Formula & Space group & Case & Functional & Result & experiment \\
\hline
trigonal AgZrIO$_6$ & P312, #149 & - & the Bethe-Salpeter equation (on r2SCAN's bands) & binding energy of the lowest singlet exciton by the Bethe-Salpeter equation 0.635 eV; height of the lowest singlet exciton above the lowest triplet 47.7 meV & - \\
monoclinic iodine dioxide & C2, #5 & - & r2SCAN+rVV10 & formation energy -0.14 eV per atom & - \\
Cs2FeO(AsO4) & Ama2 & - & r2SCAN+U & largest atomic moment 3.68 μB; magnetisation 0.00 T; lead of parallel spins over the best other order -218 meV per magnetic atom & - \\
hexagonal CrFeAs & P-62m, #189 & - & PBE & formation energy -0.12 eV per atom & - \\
tetragonal NaRhAs & P4/nmm, #129 & - & r2SCAN+rVV10 & calculated band gap 0.00 eV & - \\
monoclinic FeScNb$_2$O$_8$ & P2/c, #13 & - & r2SCAN+U & largest atomic moment 3.99 μB; magnetisation 0.00 T; lead of parallel spins over the best other order -1 meV per magnetic atom & - \\
Lu2ThSeO8 & I-4 & - & the learned potential PET-MAD, at its own relaxed structure and not DFT's & volume in a learned potential, at its own relaxed structure 12.87 Å³ per atom; formation energy in a learned potential, at its own relaxed structures -2.899 eV per atom; energy above rivals in a learned potential, at its own relaxed structures 35 meV per atom & - \\
tetragonal GdPt$_2$Si$_2$ & P4/nmm, #129 & - & PBE & formation energy -1.09 eV per atom & - \\
tetragonal Rb$_2$HgF$_6$ & I4/mmm, #139 & - & r²SCAN & volume 25.0 Å³ per atom & - \\
orthorhombic KBa$_2$InS$_4$ & Ama2, #40 & - & r2SCAN+rVV10 & volume 27.0 Å³ per atom & - \\
hexagonal FeNiSi & P-62m, #189 & - & r²SCAN & largest atomic moment 2.55 μB; magnetisation 0.00 T; size of the spin polarisation at Fermi level 0.0 %; lead of parallel spins over the best other order -4.2 meV per magnetic atom & - \\
CuO & P42/mmc & - & r²SCAN & formation energy -0.77 eV per atom & CuO (C2/c): formation enthalpy = -37.1 kcal/mol, or -0.804 eV/atom (298 K) \\
AgIn & Pnma & - & r²SCAN & density 8.76 g/cm³; energy above competing phases 34 meV/atom; cohesive energy 2.66 eV/atom; states at Fermi level 0.25 per eV per atom & - \\
monoclinic Sr$_2$Sn(OH)$_8$ & P2$_1$/c, #14 & - & r2SCAN+rVV10 & magnetic moment 0.00 μB per atom & - \\
orthorhombic Ta$_2$W$_8$Al$_5$ & Cmmm, #65 & - & PBE & volume 15.7 Å³ per atom & - \\
rhombohedral NaHfON & R-3m, #166 & - & HSE06 & calculated band gap 4.77 eV & - \\
beta-bismuth monoiodide & - & - & r2SCAN+rVV10 & volume 40.1 Å³ per atom & volume = 39.78 Å³/atom (diffraction) \\
monoclinic PtAuSe$_3$ & P2/m, #10 & - & HSE06 & calculated band gap 0.89 eV & - \\
monoclinic Ba$_3$Ge$_2$O$_7$ & C2, #5 & - & HSE06 & calculated band gap 5.56 eV & - \\
Eu3Be3Si2As & P-6m2 & - & r2SCAN+rVV10 & volume 19.3 Å³ per atom & - \\
orthorhombic K$_2$VSe$_3$ & Cmc2$_1$, #36 & - & PBE & density 3.34 g/cm³; cohesive energy 3.50 eV/atom & - \\
orthorhombic potassium tritelluride & Imma, #74 & - & r2SCAN+rVV10 & density 3.96 g/cm³; energy above competing phases 84 meV/atom; cohesive energy 2.65 eV/atom & - \\
monoclinic RbMn$_2$S$_4$ & P2/m, #10 & - & PBE & magnetic moment 0.71 μB per atom & - \\
rhombohedral CuZn$_2$Al & R-3m, #166 & - & r²SCAN & formation energy 0.00 eV per atom & - \\
tetragonal Ca$_2$FeO$_3$Cl & P4/nmm, #129 & - & r²SCAN & formation energy -2.61 eV per atom & - \\
orthorhombic lithium chromate & Cmcm, #63 & - & r²SCAN & formation energy -2.12 eV per atom & Li2CrO4 (R-3): formation enthalpy = -1389 kJ/mol, or -2.056 eV/atom (298.15 K, National Bureau of Standards evaluation of thermochemical measurements) \\
tetragonal LiScS$_2$ & I4$_1$/amd, #141 & - & r²SCAN & density 2.71 g/cm³; energy above competing phases 26 meV/atom; cohesive energy 4.88 eV/atom & - \\
monoclinic TlLu$_3$Sc$_4$O$_{12}$ & Pm, #6 & - & an optimally tuned hybrid (PBE-based, with a spin-orbit correction) & calculated excess of the least direct gap over the band gap, by the optimally tuned hybrid 0.00 eV & - \\
BaSi & Cmcm & - & r2SCAN+rVV10 & magnetic moment 0.00 μB per atom & - \\
CoPbK$_{2}$O$_{4}$ & No. 5 & - & r²SCAN & density 4.67 g/cm³; energy above competing phases 68 meV/atom; cohesive energy 3.95 eV/atom & - \\
hexagonal CaPt$_3$Be$_2$ & P6/mmm, #191 & - & r²SCAN & volume 15.0 Å³ per atom & - \\
hexagonal KAu$_2$Bi & P6$_3$/mmc, #194 & treated as non-magnetic & r²SCAN & formation energy -0.19 eV per atom & - \\